| formula | space group | system | method | result | lab value |
|---|---|---|---|---|---|
| titanium monoselenide | #62 | +1.6% uniaxial strain along [001] | r2SCAN | unit-cell edge length a 6.419 Å; unit-cell edge length b 3.476 Å; lattice constant c 6.338 Å; ρ 5.958 g/cc; average nearest-neighbor distance ⟨d<sub>NN</sub>⟩ 2.536 Å; distance from selenium to the closest atom in its first coordination shell 2.536 Å | TiSe (Pnma): a = 6.462, b = 3.494, c = 6.222 Å (diffraction, on the paper's own axes) |
| TiSrBaS<sub>4</sub> | #11 | - | HSE06 | calculated band gap 3.22 eV | - |